DFT results

HSE06 run on Zr3SSe5, 2D slab finished: ionization potential = 6.2 eV
PBEsol run on rhombohedral RbLiTa2O6 in R3m finished: enthalpy of formation = -2.7 eV per atom
PBEsol run on monoclinic indium germanate, ε_[010] = +2%, uniaxial finished: unit cell dimension a = 6.612 angstrom, unit-cell edge length b = 9.046 angstrom, unit-cell edge length c = 4.933 angstrom, density = 5.611 g/cm3, average distance from each atom to its closest neighbor = 1.826 angstrom, minimum first-shell distance around In = 2.133 angstrom; vs experiment: In2Ge2O7 (C2/m): a = 6.647, b = 8.773, c = 4.918 Å (300 K, X-ray diffraction, on the paper's own axes)
HSE06 run on triclinic In3GaAlSb5 in P1, P1 site ordering, fraction of unlike pairs = 47% (remark: doubtful: it includes the strain energy of another functional's geometry) finished: energy measured from that of the Cm ordering with an unlike-pair fraction of 37% = -2.254 meV per atom
rev-vdW-DF2 run on orthorhombic AlB3N4 in Pmm2, at 0.5 GPa (remark: doubtful) finished: hole eff. mass (directional harmonic avg.) = 1.138 mₑ
LDA run on cubic Y2Mn2S7 in Fd-3m (remark: doubtful: it includes the strain energy of another functional's geometry) finished: enthalpy of formation = -1.4 eV per atom
PET-OMat-S (machine-learned potential) run on rhombohedral Ag6SiCrO8 in R3 finished: lowest q = 0 optical phonon frequency ν_opt (minus sign if imaginary) = 29.52 1/cm
PBE run on GaAl4PAs4 in R3m, -2% biaxial strain in the (0001) plane finished: static dielectric constant = 12
rev-vdW-DF2 run on SnGe7S2Se6 in Pm, +1.6% biaxial strain in the (001) plane (remark: doubtful) finished: electron effective mass = 0.27 mₑ
LDA run on hexagonal WReS2Se2 in P-6m2 finished: density of states within about 0.2 eV of the Fermi energy = 0.378 states/eV per atom
HSEsol run on clinopyroxene CaCoSi2O6, ferromagnetic order finished: magnetic moment = 0.3 μB per atom
GFN1-xTB (tight binding) run on monoclinic In2GaAl2P5 in Cm (remark: without LO-TO splitting) finished: maximum zone-center phonon frequency (no LO-TO splitting) = 397 1/cm
r2SCAN run on Hf3TiN4 in R-3m, +3% biaxial strain in the (0001) plane finished: density of states within about 0.2 eV of the Fermi energy = 0.325 states/eV per atom, ΔE vs. the undeformed cell = 28.98 meV per atom, average in-plane stress (σxx + σyy)/2 (tensile > 0) = 14.09 GPa
PET-OMAD-S (machine-learned potential) run on trigonal SiGe in P3m1, -0.75% isotropic strain within the (0001) plane finished: lowest q = 0 optical phonon frequency ν_opt (minus sign if imaginary) = 65.07 1/cm
GW (G0W0@LDA) run on GaAl2As3 in P3m1 finished: calculated E_gap = 1.6 eV
PBEsol run on tetragonal Ba2TiSnO6 in P4/mmm, -1.6% isotropic strain within the (100) plane (remark: doubtful) finished: electron effective mass = 0.65 mₑ